We ran PET-OMat-S (machine-learned potential) on Sr4Zn2SbAsBi2 (space group Cm) and found that its shear modulus (Hill average) is 20.92 GPa, its Young's modulus (Hill average) is 51.22 GPa, its highest zone-centre vibration of the computed cell is 206.5 cm⁻¹, its Poisson's ratio (Hill average) is 0.224, its longitudinal speed of sound in a polycrystal is 3.272 km/s and its transverse speed of sound in a polycrystal is 1.951 km/s.
We ran LDA on Ga2SeI4 (space group I4/mmm) and found that its hole mass (harmonic mean over directions) is 0.367 m_e.
We ran LDA on ScIn3O4Cl2Br2 (space group Fmm2) and found that its energy of mixing from Sc2O2ClBr and In2O2ClBr in the Pmm2 structure is 23.74 meV/atom.
We ran PBEsol+DMFT on Hf2Mo (space group Cmcm) and found that its largest lasting moment of a d shell in the paramagnet is 0.164 μB, its largest instantaneous moment of a d shell is 1.722 μB and its mass enhancement of the quasiparticles is 1.062.
When wurtzite MgTe (-3% [11-20] uniaxial strain, lateral dimensions fixed) is calculated with PBEsol, the lowest optical phonon at the zone centre (negative if imaginary) is 32.01 cm⁻¹, the mean electronic relative permittivity is 5.620 and the long-wavelength refractive index (mean over directions) is 2.371.
We ran HSE12 on delta-AuSn (space group P63/mmc) (+1% uniaxial strain along [0001]) (remark: without LO-TO splitting) and found that its top optical phonon is 148 cm-1.
When ZrTiW4Mo6 (space group C2/m) is calculated with optB88-vdW, the computed band gap is 0.00 eV.
When NaAlBiH (space group P63mc) is calculated with PBEsol, the volume is 23.2 Å³/atom.
When InSe (space group C2/m) is calculated with HSE06+D3(BJ), the volume is 27.7 Å³/atom.
When CsSrCl3 (space group P4/mbm) is calculated with HSE06, the energy of formation is -2.47 eV/atom.
We ran PET-OMAD-S (machine-learned potential) on CsRbMgSe2 (space group I-4m2) and found that its energy of formation is -0.83 eV/atom.
When TaMo2AlB8 (space group P6/mmm) is calculated with HSE06, the computed band gap is 0.00 eV.
We ran PET-MAD-S 1.6 (machine-learned potential) on FrBiBr6 (space group R-3) ((11-20) plane strained biaxially by +2.25%, remaining dimensions unchanged) and found that its energy relative to the unstrained cell is 2.780 meV/atom and its mean in-plane stress, positive in tension is 0.676 GPa.
When AlSn3Cu2 (space group Fmm2) is calculated with r2SCAN+SOC, the energy of formation is 0.15 eV/atom.
We ran optB88-vdW on In2Te (space group Cmcm) ((100) plane strained biaxially by +2%, remaining dimensions unchanged) and found that its density of states within about 0.2 eV of the Fermi level is 0.409 states/eV per atom.
We ran LDA on HfO2 (space group P-3m1) and found that its volume is 13.3 Å³/atom. Experimentally, HfO2 (P21/c) has a volume of 11.53 Å³/atom (diffraction).
We ran vdW-DF-cx on PtNiS4 (space group P2/m) (remark: doubtful: it relaxed to a cell whose proportions differ from the given one's by over 8%) and found that its volume is 16.1 Å³/atom.
When Mg6ZrO8 (space group Fm-3m) is calculated with r2SCAN, the lattice constant a is 8.578 Å, the density is 3.842 g/cm³ and the mean distance to the nearest neighbour is 2.106 Å.
We ran rigid-ion Morse (force field) on ZrSn2O6 (space group P-31m) (fixed ZrGe2O6 cell) and found that its lowest optical phonon at the zone centre (negative if imaginary) is 127.2 cm⁻¹.
When RbAsSe3 (space group Immm) is calculated with r2SCAN, the computed band gap is 0.62 eV.
When Cd3Zn2S4Se (space group R3m) (-0.5% uniaxial strain parallel to [11-20]) is calculated with HSE06, the lowest optical phonon at the zone centre (negative if imaginary) is 29.17 cm⁻¹.
When NaAg4Br5 (space group I4/mmm) (-1.6% (001) biaxial strain) is calculated with PBEsol, the volume is 22.9 Å³/atom.
We ran r2SCAN on Ti4Al3Ag (space group I4/mmm) and found that its energy of formation is -0.32 eV/atom.
We ran r2SCAN0 on Sb4Se4BrCl3 (space group P3m1) (-2.4% uniaxial strain parallel to [1-100]) and found that its computed smallest direct gap is 2.272 eV.
We ran RS-DDH on RbYS2 (space group P-3m1) and found that its computed band gap is 3.85 eV. When RbYS2 (R-3m) is measured, the band gap is 4.04 eV (doped, band edge in photoluminescence excitation).
When CN2OS2 (space group P2_12_12_1) is calculated with rVV10, the shear modulus (Hill average) is 5.42 GPa, the Young's modulus (Hill average) is 14.31 GPa and the Poisson's ratio (Hill average) is 0.321.
When Au3Cu (space group Pm-3m) (+2% (110) biaxial strain) is calculated with HISS (remark: doubtful: the k-mesh, or the interpolation on it, may be too coarse), the density of states within about 0.2 eV of the Fermi level is 0.265 states/eV per atom and the mean Fermi velocity is 10.52 10⁵ m/s.
When Pb2ZnSe3 (space group Cc) is calculated with HSE06, the mean distance from the Pb site to its 4 nearest neighbours is 2.972 Å.
When orthorhombic SnS (space group Pnma) (under 3 GPa) is calculated with PBEsol, the volume is 21.9 Å³/atom. When SnS (Pnma) at ambient pressure is measured, the volume is 24.54 Å³/atom (diffraction).
When IrPtNi2Si2 (space group P4mm) is calculated with PBEsol, the bulk modulus is 251 GPa.
We ran r2SCAN on La2Cr2O3S2 (space group I4/mmm) (remark: not the ground state) and found that its density of states within about 0.2 eV of the Fermi level is 0.262 states/eV per atom and its spin polarisation near the Fermi level is 99.42 %.
We ran r2SCAN on YGa4AlN6 (space group P3m1) (remark: without LO-TO splitting) and found that its top optical phonon is 780 cm-1.